First-principles data

MoTiN₂ (#194), pressurized to 8 GPa by r²SCAN => volume 9.6 Å³ per atom
SnSSe, sheet, -0.75% in-plane uniaxial strain perpendicular to the shortest lattice vector by HSE06@PBE => theoretical band gap 1.55 eV
Co₄Fe (#12) by optB88-vdW => net magnetic moment 1.76 μB per atom [experiment: Fe0.2Co0.8 (alloy): saturation moment per atom 1.95 μB]
Pt (Fm-3m) by PBEsol => elastic constant C44 80.26 GPa [experiment: C44 77 GPa (extrapolated to 0 K)]
cubic RuSe₂ by AM05 => lowest optical phonon at the zone centre (negative if imaginary) 134.8 cm⁻¹
rocksalt ZnS by optB88-vdW (remark: doubtful: it includes the strain energy of another functional's geometry) => energy relative to the P63mc (form 1) structure 224.7 meV/atom
Cu₂Sc (#139), pressurized to 10 GPa by PBEsol => lattice constant a 3.168 Å, lattice constant c 8.090 Å, density 7.037 g/cm³, mean distance to the nearest neighbour 2.577 Å, shortest distance from Sc to its first shell of neighbours 2.632 Å, longest distance from Sc to its first shell of neighbours 2.649 Å
Mn3Co4Ni (Amm2) by MEAM (force field) (remark: without LO-TO splitting) => highest zone-center phonon frequency 275 cm⁻¹
Ni₁₂FeMn₃ (#123), +3% (001) biaxial strain by LDA => lattice constant a 3.558 Å, lattice constant c 13.34 Å, density 9.098 g/cm³, mean distance to the nearest neighbour 2.432 Å, shortest distance from Mn to its first shell of neighbours 2.435 Å, longest distance from Mn to its first shell of neighbours 2.516 Å
SnGeHf₂O₈ (#35), pressurized to 6 GPa by PBE => mean electron effective mass 0.43 electron masses
TaScPb₂S₆ (#12), uniaxially strained by -0.5% along [100] by PET-OMat-S (machine-learned potential) => volume 23.1 Å³ per atom
RuW₇ (#115) by PET-OMat-S (machine-learned potential) (remark: without LO-TO splitting) => highest zone-center phonon frequency 241 cm⁻¹
HgCd₂Te₃ (#44) by r2SCAN+rVV10 => theoretical smallest direct gap 0.437 eV
SnAl₃Ni₄ (#229) by PBEsol => bulk modulus 167 GPa
α-cristobalite SiO₂, -1.2% (001) biaxial strain by HSE06@PBE => theoretical smallest direct gap 7.385 eV [experiment: unstrained SiO2 (P42/mnm): optical gap 8.75 eV (single crystal, 290 K, optical absorption threshold)]
wurtzite ZnO, biaxially strained by +3% in the (0001) plane, cell otherwise fixed by PET-MAD-S 1.6 (machine-learned potential) => energy relative to the unstrained cell 21.31 meV/atom, mean in-plane stress, positive in tension 9.060 GPa
WSeTe (P-3m1) by HSE06@PBE => theoretical band gap 0.96 eV
elpasolite BiNaCs₂F₆ by PBE (remark: doubtful) => hole mass (harmonic mean over directions) 5.604 m_e
Al₂BiLuO₆ (#123) by PBE => theoretical smallest direct gap 3.010 eV
NiPdSi (#189), biaxially strained by +2% in the (112̄0) plane, cell otherwise fixed by PBE => density of states within about 0.2 eV of the Fermi level 0.263 states/eV per atom, energy relative to the unstrained cell 12.11 meV/atom, mean in-plane stress, positive in tension 7.239 GPa
GaInSe₂ (#186) by rVV10 => formation energy -0.49 eV per atom
TaZrSi₄ (#12) by WC (remark: doubtful: it includes the strain energy of another functional's geometry) => formation energy -0.52 eV per atom
Cu2GaInO4 (P-3m1) by AM05 => theoretical smallest direct gap 0.891 eV
Al₃ScN₄ (#6), lattice fixed to that of GaAl₃N₄ by PBE => theoretical band gap 3.73 eV